DFT results

Within HISS, a (001) film of TlCO2H (about 9 Å thick, with Se for the outermost O) is found to have a theoretical direct gap E$_g$,dir of 3.258 eV.
Within TASK, BaSe2O5 (C2/c) is found to have a theoretical direct gap E$_g$,dir of 4.141 eV.
KLiZnTe$_2$ (#12) was studied in HSE, where its theoretical direct gap E$_g$,dir equals 2.376 eV.
Rb$_2$MgClBr$_3$ (#71) was studied in HSE, where its theoretical direct gap E$_g$,dir equals 5.378 eV.
A (001)-oriented surface of SrCa$_2$Te$_3$ (#71) (13.6 Å thick film) was studied in HSE12+SOC, where its theoretical direct gap E$_g$,dir equals 2.401 eV.
CsCuSe (#63) was studied in HISS+SOC, where its theoretical direct gap E$_g$,dir equals 3.042 eV and its directionally averaged hole effective mass (harmonic mean) equals 0.865 m_e.
A freestanding sheet of bismuth selenobromide (#156) (4L) was studied in r2SCAN+D3(BJ), where its theoretical direct gap E$_g$,dir equals 0.917 eV. Experimentally, BiSeBr (Pnma) has a smallest direct gap of 1.54 eV (film, room-temperature photoluminescence peak).
Within HSE12s, a (11$\bar{2}$0)-oriented surface of CsYSnCl$_6$ (#149) (3.6 Å thick film) is found to have a theoretical direct gap E$_g$,dir of 3.936 eV.
A (110)-oriented surface of InGa$_2$AlO$_6$ (#15) (13.0 Å thick film) was studied in r2SCAN+rVV10, where its theoretical direct gap E$_g$,dir equals 2.601 eV.
A freestanding sheet of BaSeS (#63) (2L) was studied in HSEsol, where its theoretical direct gap E$_g$,dir equals 2.121 eV.
Within HSEsol, a freestanding sheet of Ge$_6$SnTe$_8$ (#148) (1-layer) is found to have a theoretical direct gap E$_g$,dir of 0.705 eV.
Within AM05, a (100)-oriented slab of BaCdBiF (roughly 9 angstroms thick, using the ordered phase's crystallographic axes, outermost bismuth atoms replaced by antimony) is found to have a theoretical direct gap E$_g$,dir of 0.884 eV.
A (010)-oriented surface of Pb$_3$SnS$_4$ (#11) (10.3 Å thick film) was studied in r2SCAN+rVV10, where its theoretical direct gap E$_g$,dir equals 0.950 eV.
The (100) surface of K2NiF4-type Ca2SiO4 (I4/mmm) (3.6 Å film) was studied in HSE, where its theoretical direct gap E$_g$,dir equals 4.803 eV.
A freestanding sheet of TlAsS$_2$ (#2) (2L) was studied in r2SCAN+rVV10, where its theoretical direct gap E$_g$,dir equals 1.638 eV. Experimentally, bulk TlAsS2 (lorandite, P21/c) has a band gap of 2.25 eV (single crystal, polarized optical spectroscopy).
Within HSEsol+SOC, Zr$_2$Pt$_3$Se$_{10}$ (#12) is found to have a theoretical direct gap E$_g$,dir of 0.955 eV.